When BaCaSn2O6 in Fm-3m is calculated with PW91, the GH is 89.30 GPa, the polycrystalline Young's modulus (Hill) is 222.2 GPa, the Poisson's ratio νH in the Hill approximation is 0.244, the longitudinal sound velocity vl (polycrystalline) is 6.575 km s⁻¹, the S-wave velocity of the polycrystalline material is 3.826 km s⁻¹ and the θD from elastic constants is 525.5 K.
When As substituting for O (site 3 of 3) in Sn3GeO8 in Immm (1 in 16) is calculated with AM05 (remark: doubtful), the total spin moment ms of the cell is 0.380 μ_B and the largest single-site spin moment (m_max) is 0.051 μ_B.
When a (010)-oriented surface of ordered Ta0.5Nb0.5Bi in Imm2 (3.9 Å film) is calculated with PET-OMat-S (machine-learned potential), the surface energy is 0.72 J/m2.
When a (11-20)-oriented surface of NaAgClBr in R3m (6.1 Å film) is calculated with HSE06@PBE, the calculated Eg^dir is 3.931 eV.
We ran DFT-PBE on substitutional Cl on the O site in ordered Mg0.25Zn0.75O in I222 (under -1.5% of biaxial strain in the (100) plane, 1 in 16) and found that its a is 4.545 Å, its unit-cell parameter b is 4.879 Å, its unit-cell edge length c is 9.087 Å, its mean dopant–neighbour distance over the 4 closest atoms is 2.397 Å and its change in cell volume per atom is 3.529 %.
We ran DFT-PBEsol on a (110)-oriented surface of B3 zinc oxide (6.5 Å film) and found that its EA is 4.69 eV. When ZnO (P63mc) is measured, the electron affinity is 4.35 eV (approximate).
When a neutral S vacancy (site 1 of 2) in Cd2SSe in P3m1 (32-atom cell, from the pure elements) is calculated with PET-OMat-S (machine-learned potential), the E_form is 2.83 eV.
When the (100) surface of HfSiSe in P4/nmm (5.4 Å film) is calculated with HSEsol (remark: doubtful), the workfunction is 4.57 eV.
We ran r2SCAN+D3(BJ) on a sheet of GeS2 in P42/nmc (2 layers) and found that its VBM depth below vacuum is 5.93 eV.
When PtNiSi in I-4m2 is calculated with SevenNet-0 (machine-learned potential), the bulk elastic modulus is 184 GPa.
We ran DFT-HSE06 on rutile (titanium dioxide) and found that its calculated widest band gap in the vicinity of the Fermi level is 3.381 eV and its calculated electronic gap between occupied and empty levels is 3.381 eV. As measured, it has a band gap of 3.05 eV (rutile).
We ran SevenNet-l3i5 (machine-learned potential) on TiMoN2 in P-3m1 and found that its GH is 84.29 GPa, its polycrystalline Young's modulus (Hill) is 228.9 GPa, its second-order elastic constant C11 is 379.9 GPa, its second-order elastic constant C12 is 222.8 GPa, its second-order elastic constant C13 is 160.6 GPa and its second-order elastic constant C33 is 583.0 GPa.